crystal; space group; system; theory; remark; result; experiment
ilmenite-type LiTaO3; R-3; -; PBEsol; -; lowest ω_opt(Γ) (< 0 if imaginary) 116.0 cm⁻¹; -
BeZn3S2Se2; Amm2; -; PET-OMat-S+D3(BJ) (machine-learned potential); -; average volume per atom 20 Å³/atom; -
Ba2Pb2As2O; I4/mmm; -; SOGGA; -; density of states within about 0.2 eV of the Fermi energy 0.164 states/eV per atom; -
In4NAs2Bi; P3m1; -; r2SCAN; without LO-TO splitting; ω_max(Γ) 494 cm⁻¹; -
RuW2N3; R32; -; PET-MAD-S 1.6 (machine-learned potential); -; lowest ω_opt(Γ) (< 0 if imaginary) -264.7 cm⁻¹; -
CuAgCd2Ga2Se6; P1; -; r²SCAN+rVV10; -; ΔE_f -0.6 eV atom⁻¹; -
BaRhAsO6; P312; -; PBEsol; -; ΔE_f -1.5 eV atom⁻¹; -
Ge3Si; P-4m2; at 8 GPa; M06-SX; -; theoretical VBM–CBM gap 0.9 eV; -
ordered Mg0.75Hg0.25S; P-43m; 1 GPa; PET-MAD-S 1.6 (machine-learned potential); -; average volume per atom 23 Å³/atom; -
ordered ZnSe0.4Te0.6; R3m; -; PBEsol; -; hole conductivity effective mass (directional harmonic mean) 0.203 mₑ; -
Lu4Au3Li; P4/mmm; -; HSE12s; -; average volume per atom 23 Å³/atom; -
Ca3BAsO3; P63/mmc; -; SOGGA; -; theoretical minimum direct band gap 2.161 eV; -
Pb2CdI6; P-31m; 6 GPa; HSE06+D3; -; volume change -21.49 %; -
SrMgZn2F8; Cmmm; ε_biax = +2.4% in the (001) plane; r2SCAN; -; "longest Zn bond length in the first coordination shell 2.122 Å; strain along the (001) plane normal -1.740 %"; -
CdInGaSe2Te2; C2; 2 GPa; SOGGA11; -; theoretical VBM–CBM gap 1.6 eV; -
ordered CaAuAs0.5P0.5; P3m1; -; PET-MAD-S 1.6 (machine-learned potential); -; bulk modulus K 68 GPa; -
BaMgS2O8; R-3; -1.2% biaxial strain in the (10-10) plane; HSE06+BSE; -; "exciton binding energy (lowest direct state) 1.132 eV; lowest dipole-allowed exciton energy 7.163 eV; RI at 589 nm (incl. excitons) 1.717"; -
Y2O3; R-3c; -; PBEsol; -; average volume per atom 14 Å³/atom; Y2O3 (Ia-3): volume 14.81 Å³/atom (diffraction)
BaCu3B2; P6/mmm; -; PET-MAD-S 1.6 (machine-learned potential); -; "C44 47.28 GPa; Poisson's ratio (Voigt–Reuss–Hill average) 0.328; longitudinal sound velocity v_l (polycrystalline) 4.902 km s⁻¹; shear sound speed (polycrystalline) 2.480 km s⁻¹; Debye characteristic temperature from elastic data 346.4 K"; -
Sc6AlGaSi4; C2/m; +0.8% biaxial strain in the (001) plane; r2SCAN; -; "cell parameter a 5.643 Å; cell length b 14.44 Å; lattice parameter c 5.587 Å; calculated density 3.497 g/cm^3; mean NN distance 2.749 Å; shortest Al–neighbor distance in the first coordination shell 2.709 Å"; -
cubic double perovskite Sr2MgMoO6; -; -; AM05; -; "ε_∞ (isotropic average) 4.838; mean long-wavelength refractive index 2.200; refractive index difference n_e − n_o 0.000"; -
Pd2NiIn4; R-3m; -; PBEsol; -; theoretical VBM–CBM gap 0.0 eV; -
Hg2AlBiO6; R3; -; HSE06; -; theoretical VBM–CBM gap 1.2 eV; -
NbSi; Pm-3m; -; LDA; doubtful: it includes the strain energy of another functional's geometry; total energy with respect to the Cmcm structure 374.7 meV atom⁻¹; -
SrAlGaB2O7; R3; ε_biax = +1.5% in the (0001) plane; PBEsol; without LO-TO splitting; ω_max(Γ) 1250 cm⁻¹; -
In2Se5S; P1; -1% uniaxial strain along [001]; DD-r²SCANH; -; theoretical minimum direct band gap 1.673 eV; -
SnTaNbO6; Cm; ε_biax = -0.5% in the (001) plane; PBEsol; -; average volume per atom 14 Å³/atom; -
Ti3Mo5; C2; -; PET-OMAD-S (machine-learned potential); without LO-TO splitting; ω_max(Γ) 285 cm⁻¹; -
Ta4Rh3; P6/mmm; -; PBEsol; -; "lowest ω_opt(Γ) (< 0 if imaginary) 83.10 cm⁻¹; e-ph resistivity at 300 K (I ∥ ab) 44.68 μΩ cm; phonon contribution to the c-axis resistivity at 300 K 25.88 μΩ cm; total EPC strength λ 0.540; 300 K electron mean free path 4.400 nm"; -
Mg2PI; R3m; -; PET-OMAD-S (machine-learned potential); -; lowest ω_opt(Γ) (< 0 if imaginary) 38.05 cm⁻¹; -
ordered TlGaSe1.5Te0.5; R3m; -; SevenNet-l3i5+D3(BJ) (machine-learned potential); -; ΔE_f -0.3 eV atom⁻¹; -
chalcopyrite MgSiAs2; I-42d; -; vdW-DF3-opt2; -; average volume per atom 24 Å³/atom; -